First-principles data

Compound	Symmetry	System	Method	Atomic volume [Å^3/atom]	expt.
CdMn3Te4	P-3m1	at 6 GPa	MACE-MPA-0 (machine-learned potential)	21	-
Ti2Ru4IrAl3	P4mm	-	DFT (PBEsol)	14	-
BaAl4	I4/mmm	-	rev-vdW-DF2+U	24	-
Al	Fm-3m	started as I4/mmm	DFT (PBE)	16	volume 16.41 Å³/atom (diffraction)
Ba2BiTaO6	Amm2	Amm2 symmetry before relaxation	MACE-MPA-0+D3(BJ) (machine-learned potential)	17	-
MgZn2O3	Cmc2_1	-1% isotropic strain within the (010) plane	PET-OMAD-S+D3(BJ) (machine-learned potential)	12	-
Ti4In2CN	P-3m1	+1.5% uniaxial strain along [11-20]	DFT (PBEsol)	15	-
rutile GeO2	P4_2/mnm	-1% uniaxial deformation along [100]	PBEsol+D3(BJ)	9	unstrained GeO2 (P42/mnm): volume 9.21 Å³/atom (diffraction)
Be5ZnO6	Cm	-	MACE-MPA-0 (machine-learned potential)	8	-
B20 RuGe	-	-	PET-OMAD-S (machine-learned potential)	14	-
AcN	P6_3mc	+1.5% isotropic strain within the (0001) plane	TPSS	25	-
ScGe	Cmcm	-1% biaxial strain in the (100) plane	DFT (PBEsol)	18	-
InGa2As3	P3m1	-	PET-OMAD-S (machine-learned potential)	25	-
NbTiS4	P-3m1	-	PBE+D3(BJ)	18	-
Cd2PF	R-3m	under an applied pressure of 10 GPa	PET-OMat-S (machine-learned potential)	15	-
AlBN2	Amm2	-	rVV10	11	-
PtNi3Si4	Pm	-	MS2	13	-
B4NPAs2	R3m	-	DFT (PBEsol)	11	-
RuNiSi2	Pmn2_1	-	DFT-LDA	12	-
HfZr3S8	R-3m	at 7.5 GPa	DFT (PBE)	19	-
InB7N8	Cmm2	under an applied pressure of 4 GPa	rev-vdW-DF2	9	-
InGaN2	Cm	-1.5% uniaxial strain along [001]	DFT (PBEsol)	13	-
BaSrHfTiO6	F-43m	+3.6% isotropic strain within the (110) plane	DFT (PBE)	14	-
Li2TaNbO6	R-3	under an applied pressure of 6 GPa	DFT (PBEsol)	10	-
Zn2SSe	P3m1	-	DFT (PBEsol)	21	-
L1₁-ordered PtCu	-	+2% isotropic strain within the (0001) plane	DFT (PBE)	14	-
SrMnCoAs2	I-4m2	+0.8% isotropic strain within the (001) plane	DFT (PBEsol)	18	-
ordered Cs0.5Rb0.5I	P-3m1	-	DFT (PBE)	56	-
CsNbSe3	Pm-3m	-	DFT (PBEsol)	27	-
TaVSe5	P2/m	-	AM05	27	-
MgZnSn2O6	Pm	-	DFT (PBEsol)	12	-
In4TeSe2S	Fmm2	-4.5% biaxial strain in the (001) plane	DFT-LDA	25	-